Computed values

Within r2SCANh, tetragonal Ti4HgCa3O12 (P42212) is found to have a computed bandgap energy of 3.2 eV. As measured, Gd2Ge2O7 (phase not stated) has a density of 6.7 g/cm³. triclinic Gd2Ge2O7 (P1) was studied in r²SCAN, where its density equals 6.63 g/cm^3, its E_hull (compound itself excluded from the hull) equals 8 meV per atom and its cohesion energy equals 6.02 eV/atom. tetragonal MoTi4C5 (I4/m) (spin-orbit: if heavy) was studied in r2SCAN with the coupling to phonons, where its Sommerfeld constant from r2SCAN with any spin-orbit coupling correction included equals 10.93 mJ/(mol K²). Within PBEsol, a (10-10)-oriented surface of hexagonal W2ScC3 (P63/mmc) is found to have a surface energy per unit area of 2.9 J/m². Within r2SCAN+rVV10, tetragonal Ag3NOF8 (P4/n) is found to have a density of 4.70 g/cm^3, an E_hull (compound itself excluded from the hull) of -5 meV per atom and a cohesion energy of 2.98 eV/atom. Within Boltzmann equation in PET-MAD, on a structure that the potential relaxed and DFT didn't, tetragonal SnF4 (I4/mmm) (temperature: 300) is found to have a mean phonon thermal conductivity κ_ph at room temperature from the Peierls-Boltzmann equation with a learned interatomic potential of 6.08 W/mK, a BTE-calculated κ_latt in the direction of easiest heat flow at room temperature (ML interatomic potential) of 8.43 W/mK, a lattice contribution to the thermal conductivity at room temperature, minimized over direction (Boltzmann equation, ML interatomic potential) of 1.40 W/mK, a ratio of largest to smallest principal lattice thermal conductivity at room temperature from the phonon Boltzmann equation with a machine-learnt potential of 6.04, a Tr(κ_L)/3 of the isotope-pure crystal at room temperature from the phonon Boltzmann equation with an ML interatomic potential of 6.11 W/mK and an average phonon linewidth-to-frequency ratio at room temperature from the Boltzmann transport equation with a machine-learned interatomic potential of 3.18 %. triclinic Th8Rb16Se25 (P1) was studied in r2SCAN+rVV10, where its bulk modulus K equals 29 GPa. In the lab, SiO2 (P3221) shows a volume of 12.54 Å³/atom (diffraction). Within r²SCAN, SiO2 (P4122) is found to have a mean atomic volume of 14 A^3/atom. Experiment gives TaBiO4 (Pnna) a volume of 13.72 Å³/atom (diffraction). Within HSE06, triclinic TaBiO4 (P-1) is found to have a mean atomic volume of 14 A^3/atom. Within r²SCAN, trigonal Ga4Mn12Ba4K3As16 (P-3m1) is found to have a net spin moment of 0.0 μ_B/atom. orthorhombic Bi2Na (Cmmm) was studied in PBEsol with the coupling to phonons, where its γ equals 5.00 mJ/(mol K²). A (1 0 3)-oriented surface of tetragonal InReTi2Sc2 (P4/mmm) was studied in PBEsol, where its workfunction equals 4.1 eV. SnGeO4 (P2/c) was studied in HSE06, where its computed bandgap energy equals 3.5 eV. Within r²SCAN, the (001) surface of Be2Mn2Al3Rh5Se16 (P2/m) is found to have a surface energy per unit area of 0.6 J/m². In the lab, Al2O3 (R-3c) shows a thermal conductivity of 0.3 W/(cm K) (corundum, in the basal plane, 298 K). Within HSE06, alpha-Al2O3 (R-3c) (temperature: 300) is found to have a lattice thermal conductivity (LTC) along the highest-LTC direction, HSE06-BTE, 300 K of 38.58 W/mK, a directionally averaged lattice thermal conductivity κ_L of the isotopically pure crystal at room temperature from the HSE06 phonon BTE of 36.33 W/mK, a τ_4ph⁻¹/τ_tot⁻¹ for heat-carrying phonons at room temperature (HSE06, Boltzmann equation) of 3.1 %, a MFP below which phonons contribute 50% of κ_lat at room temperature (HSE06, BTE) of 50.7 nm, an a-axis lattice thermal conductivity at room temperature (BTE, HSE06) of 35.12 W/mK and a κ_ph,b (300 K, HSE06 BTE) of 35.12 W/mK. chalcopyrite SnMgSb2 (carriers: electrons) was studied in PBEsol, with HSE06's band energies, where its acoustic-phonon resistivity share ρ_ac/ρ for electrons (nearest 5%) equals 5 % and its HSE06 electron DOS effective mass equals 0.48 mₑ. rhombohedral Al4NiCaAs2 (R-3m) was studied in r²SCAN, where its density equals 3.92 g/cm^3, its E_hull (compound itself excluded from the hull) equals 26 meV per atom, its cohesion energy equals 4.07 eV/atom and its DOS(E_F) equals 0.14 per eV per atom. triclinic NiCs3O3 (P-1) (temperature: 300) was studied in r2SCAN+U (remark: without scattering by spins), where its maximum directional κ_L at room temperature from the r2SCAN+U phonon Boltzmann transport equation equals 0.77 W/mK, its directionally averaged isotopically pure lattice thermal conductivity κ_lat at room temperature from the Boltzmann transport equation with r²SCAN+U equals 0.66 W/mK, its κ_L along a at room temperature (BTE, r2SCAN+U) equals 0.62 W/mK, its lattice contribution to the thermal conductivity along b at room temperature (Peierls–Boltzmann equation, r2SCAN with a Hubbard U correction) equals 0.76 W/mK and its r²SCAN+U Boltzmann transport lattice thermal conductivity κ_lat along [001] at room temperature equals 0.66 W/mK. tetragonal AlSbO4 (I41md) was studied in r2SCAN with independent particles and G0W0's gap, at 589 nm, where its refractive-index anisotropy Δn at 589 nm (when below the direct energy gap) equals 0.081 and its index of refraction at λ = 589 nm (if hν is below the direct bandgap) equals 1.83. Within r2SCAN+rVV10, rhombohedral PbCaSe2 (R-3m) is found to have a density of 6.10 g/cm^3, an E_hull (compound itself excluded from the hull) of 25 meV per atom and a cohesion energy of 4.16 eV/atom. monoclinic GeNb9O9Br20F (Cm) was studied in r²SCAN, where its density equals 4.49 g/cm^3, its E_hull (compound itself excluded from the hull) equals 27 meV per atom and its cohesion energy equals 4.58 eV/atom. Within r2SCAN+U, TlCuO (P21/m) is found to have a net spin moment of 0.0 μ_B/atom. A (0 0 1)-oriented surface of tetragonal Al3AgNaSi (P4/nmm) was studied in r²SCAN, where its surface energy per unit area equals 0.3 J/m². Bi2Se2S (R-3m) was studied in r²SCAN, where its mean atomic volume equals 29 A^3/atom. A (1 0 0)-oriented surface of monoclinic Pt3Ir2P10 (P21/c) was studied in r²SCAN, where its surface energy per unit area equals 1.8 J/m². Within PBEsol, orthorhombic Li2K4RbTe2 (Pnma) (compare: mixture) is found to have a volume V from the PBE functional revised for solids (PBEsol) of 43.04 A^3/atom and a formation energy calculated with the PBEsol functional of -0.686 eV/atom. Within r2SCAN+rVV10, orthorhombic SrBa2KPOTe (Imm2) (element: Ba) is found to have a vdW-corrected r2SCAN ω_min over optical modes at Γ and cell-doubling modes of 19 1/cm. Within an optimally tuned hybrid (PBE-based, with a spin-orbit correction), orthorhombic Bi2O2S (Pnnm) is found to have a computed energy difference ΔE_g between the smallest direct and fundamental band gaps using the optimally tuned (OT) hybrid of 0.45 eV. Within r2SCAN with the coupling to phonons, monoclinic Sn2HgCu5Te4Se4 (P2) is found to have a γ (r2SCAN) of 15.67 mJ/(mol K²). In experiments on CdP2 (P43212), the thermal conductivity is 15 W/(m K) (single crystal, 300 K). CdP2 (I4122) (temperature: 300) was studied in Boltzmann equation in PET-MAD, on a structure that the potential relaxed and DFT didn't, where its off-diagonal share of the lattice thermal conductivity at room temperature in an MLIP-based BTE calculation equals 1.52 %, its four-phonon scattering fraction for heat-carrying phonons at room temperature (BTE, MLIP) equals 7.9 %, its phonon mean free path at 50% cumulative lattice thermal conductivity at room temperature (BTE, machine-learning potential) equals 83.0 nm, its κ_ph(300 K) along a from Boltzmann transport with a machine-learned force field equals 3.98 W/mK, its b-axis lattice thermal conductivity at room temperature (machine-learned interatomic potential, phonon BTE) equals 3.98 W/mK and its c-axis phonon thermal conductivity κ_ph at room temperature (Boltzmann transport equation, MLFF) equals 6.53 W/mK. Within r²SCAN, monoclinic ZrSc7Y4O16 (Pm) is found to have a mean atomic volume of 12 A^3/atom. tetragonal HgAu5Si (P4/mmm) was studied in r²SCAN, where its density equals 15.88 g/cm^3, its E_hull (compound itself excluded from the hull) equals 44 meV per atom, its cohesion energy equals 3.15 eV/atom and its DOS(E_F) equals 0.31 per eV per atom.